formula & space group & system & theory & remark & result & experiment \\
\hline
WSeS & P321 & - & HSE06 hybrid DFT & - & calculated direct band gap 1.69 eV & WSeS (alloy, P63/mmc): optical gap 1.77 eV (1 layer, micro-photoluminescence peak) \\
SrY$_{2}$Rh$_{9}$ & R$\bar{3}$m & (01$\bar{1}$2) facet & r2SCAN meta-GGA & - & work function φ 4.06 eV & - \\
Li$_{2}$HgSiSe$_{4}$ & P2$_{1}$ & - & r2SCAN+rVV10 & - & crystallographic density D$_{x}$ 4.84 g/cc; decomposition energy (negative if stable) -7 meV per atom; cohesive energy per atom 3.27 eV/atom & - \\
Ir$_{5}$B$_{2}$P & I4/mcm & (114) facet & r2SCAN meta-GGA & perhaps lowered by a distortion & E$_{surf}$ 1.30 J/m2 & - \\